PBE run on La8Ni4Al4I3 (space group P-6m2) finished: theoretical band gap = 0.00 eV
r²SCANh run on chromium orthoniobate (space group Cmmm, no. 65) finished: band gap by r2SCANh = 1.78 eV, excess of the least direct gap over the band gap by r2SCANh = 0.03 eV; vs observed: CrNbO4 (alloy, P42/mnm): band gap = 2.39 eV (UV-vis diffuse reflectance)
r2SCAN run on VF4 (space group P21/c) finished: largest atomic moment = 0.74 μB, magnetisation = 0.00 T, lead of parallel spins over the best other order = -10 meV per magnetic atom
r2SCAN run on KFe2AsS2 (space group Cmcm, no. 63) finished: volume = 23.6 Å³/atom
PBE run on half-Heusler LuNiSb (space group F-43m, no. 216) finished: formation energy = -0.86 eV/atom
HSE06 run on SrHgO2 (space group R-3m, no. 166) finished: theoretical band gap = 4.03 eV
r2SCAN run on Ra2BaWO6 (space group Fm-3m, no. 225) finished: formation energy = -2.83 eV/atom
r²SCAN+U run on NbVBr6 (space group R-3) finished: density = 4.69 g/cm³